{"compound": "FeSi-type osmium monosilicide", "space_group": "No. 198", "system": "(111) facet, top layer a half-occupied layer of Os, then 3 Si, from the bulk band edges", "method": "r2SCAN", "ionization energy [eV]": 4.83}
{"compound": "CuNd2KS4", "space_group": "No. 63", "system": "(001) facet, top layer a half-occupied layer of KCuS, then S, from the bulk band edges", "method": "r2SCAN", "remark": "4f levels left out", "ionization energy [eV]": 4.82}
{"compound": "GeSi7O16", "space_group": "P3121", "system": "(01-11) surface, ending in 3 O over O, from the bulk band edges", "method": "r2SCAN", "ionization energy [eV]": 8.34}
{"compound": "BaSb2B4O12", "space_group": "No. 15", "system": "(010) facet, top layer 2 O, then Ba (out of BaB2), 2 B (out of BaB2), 2 O and 2 O, from the bulk band edges", "method": "HSE06", "ionization energy [eV]": 9.53}
{"compound": "enargite Cu3AsS4", "system": "(100) facet, top layer Cu2S2, then CuAsS2, from the bulk band edges", "method": "HSE06", "ionization energy [eV]": 6.19}
{"compound": "β-SnS", "space_group": "Cmcm", "system": "(111) surface, ending in SnS over SnS, from the bulk band edges", "method": "HSE06", "ionization energy [eV]": 4.54, "expt.": "SnS (Pnma): ionisation energy 4.71 eV (single crystal, 300 K, XPS)"}
{"compound": "Zn2SnSe4", "space_group": "I-42m", "system": "(101) surface, ending in Se over Zn, from the bulk band edges", "method": "r2SCAN+rVV10", "ionization energy [eV]": 6.06}
{"compound": "monoclinic zinc diarsenide", "system": "(110) facet, top layer 2 Zn, then As, from the bulk band edges", "method": "r2SCAN", "ionization energy [eV]": 4.50}
{"compound": "SrTiO3", "space_group": "Imma", "system": "(101) surface, ending in O over Ti2O2, from the bulk band edges", "method": "r2SCAN", "ionization energy [eV]": 6.58, "expt.": "SrTiO3 (cubic perovskite, Pm-3m): ionisation energy 7.5 eV ((001) face, photoelectron spectroscopy)"}
{"compound": "ZnMg2Sb2", "space_group": "No. 156", "system": "(01-11) facet, top layer Sb, then Mg, from the bulk band edges", "method": "HSE06", "ionization energy [eV]": 4.69}
{"compound": "LaGaOS2", "space_group": "Pbcm", "system": "(011) surface, ending in GaS over La, from the bulk band edges", "method": "HSE06", "ionization energy [eV]": 5.74}
{"compound": "Zn4RhSc", "space_group": "No. 216", "system": "(100) facet, top layer 2 Zn, then Sc, from the bulk band edges", "method": "r2SCAN", "ionization energy [eV]": 4.32}